Al2CS in R3m | PET-MAD-S 1.6+D3(BJ) (machine-learned potential) (remark: without LO-TO splitting) | top zone-centre optical mode 751 cm-1
AlN in Fm-3m, (001) surface, 10.1 Å film | MEAM (force field) | surface formation energy 1.58 J m⁻²
MnFeCo2B2 in Fmm2 | DFT-PBEsol | volumetric mass density 8.148 g/cm³ | avg. NN distance rNN 2.101 Å | mean bond length at the Fe site for 15-fold coordination 2.443 Å | mean bond length at the Mn site for 15-fold coordination 2.445 Å
Ba3In2O6(101) in I4/mmm, slab thickness = 8.2 Å | DFT-PBE (remark: doubtful: it includes the strain energy of another functional's geometry) | surface formation energy 0.65 J m⁻²
Te in Pm-3m | DFT-PBEsol | calculated bandgap energy 0.00 eV [lab value: Te (P3121): band gap = 0.33 eV (298 K)]
HfSnSi2O8 in I-4m2, neutral V_{O} defect (2-fold site), 36-atom supercell, elemental reference states | DFT-PBEsol (remark: doubtful) | E_form 5.66 eV
HfTiN2 in P2/m, neutral Ti vacancy (site 1 of 2), 24-atom cell, from the pure elements | r²SCAN+rVV10 (remark: doubtful: it includes the strain energy of another functional's geometry) | E_form 2.32 eV
ordered MgBr1.5Cl0.5 in Cm | PBE+D3(BJ) | mean bond length at the Br site for 3-fold coordination 2.661 Å | mean bond length at the Cl site for 3-fold coordination 2.532 Å
CoNi3Si8 in Pm-3m, Bi_{Si} defect, 1/16 substitution | SevenNet-l3i5 (machine-learned potential) | energy of substitution 2.60 eV
ordered In0.5Ga0.5P(11-20) in P3m1, slab thickness = 4.0 Å | PBEsol+D3(BJ) | ionization potential (IP) 5.60 eV
WIrO4 in Cmmm | DFT (LDA) | D(E) averaged from about 0.2 eV below to about 0.2 eV above EF 0.274 states/eV per atom
MoIr(11-20) in P-6m2, slab thickness = 4.1 Å | DFT (LDA) | avg. NN distance rNN 2.552 Å | distance between the top and bottom atomic planes of the slab 2.570 Å | minimum interatomic distance 2.499 Å
ordered HgSe0.5Te0.5 in P3m1 | DFT-PBE | mean atomic volume 33.9 Å^3/atom
YScInN3(11-20) in P3m1, slab thickness = 8.3 Å | DFT-PBEsol | avg. NN distance rNN 2.178 Å | distance between the top and bottom atomic planes of the slab 6.790 Å | minimum interatomic distance 2.043 Å
stishovite (SiO2), neutral V_{Si} defect, supercell size: 24 atoms | LDA (VWN) (remark: doubtful: the moment doesn't fit the electron count, so bands are partly filled on this k-mesh) | calculated largest eigenvalue gap in the neighborhood of the Fermi level 5.659 eV | calculated E_gap (HOMO-LUMO) 0.000 eV [lab value: undoped SiO2 (P42/mnm): optical gap = 8.75 eV (single crystal, 290 K, optical absorption threshold)]
NbMoW2Se8 in Pmm2 | GFN1-xTB (tight binding) | mean atomic volume 18.7 Å^3/atom